Computed values

Sr2Ca2Zn2BiAs3 [Cm] / PET-OMat-S (machine-learned potential) / cell volume per atom: 27.2 Å^3/atom
NaLiCa2SbP [Pm] / DFT-PBEsol / cell volume per atom: 27.0 Å^3/atom
CrRh [Pmma] / DFT-HSE06 / cell volume per atom: 12.3 Å^3/atom
CaGe2As2 [C2/m] / DFT (LDA) / cell volume per atom: 21.3 Å^3/atom
KLuIn2Br6 [R3] / DFT-HSE06 / cell volume per atom: 38.9 Å^3/atom
Y3ZnNiCuAl3 [P-6] / DFT-r2SCAN / cell volume per atom: 19.1 Å^3/atom
SiO2 [C2221], at 6 GPa / DFT (LDA) / cell volume per atom: 12.0 Å^3/atom [measured: SiO2 (C2221) at ambient pressure: volume 15.08 Å³/atom (diffraction)]
Cl3F [Cmc21], at 6 GPa / rVV10 / cell volume per atom: 18.3 Å^3/atom
γ-CuBr [F-43m] / LAK / cell volume per atom: 24.1 Å^3/atom [measured: volume 23.03 Å³/atom (diffraction)]
Ag4Ti2S2Te3Se [P1] / HISS / cell volume per atom: 27.4 Å^3/atom
KTlInBr3 [Imm2] / vdW-DF3-opt1 / cell volume per atom: 34.8 Å^3/atom
CaCo2Si2 [I4/mmm] / rVV10 / cell volume per atom: 15.2 Å^3/atom
HfTi2Cu2NiAl3 [Amm2] / DFT-r2SCAN / cell volume per atom: 14.9 Å^3/atom
CsPSSe2 [Immm], +0.8% uniaxial strain along [100] / r2SCAN+SOC / cell volume per atom: 34.3 Å^3/atom
TiTa2NbC2 [Pm] / DFT-PBEsol / cell volume per atom: 13.4 Å^3/atom
CaAl2Ge2 [P-3m1] / DFT-PBEsol / cell volume per atom: 21.1 Å^3/atom [measured: volume 21.68 Å³/atom (293 K, diffraction)]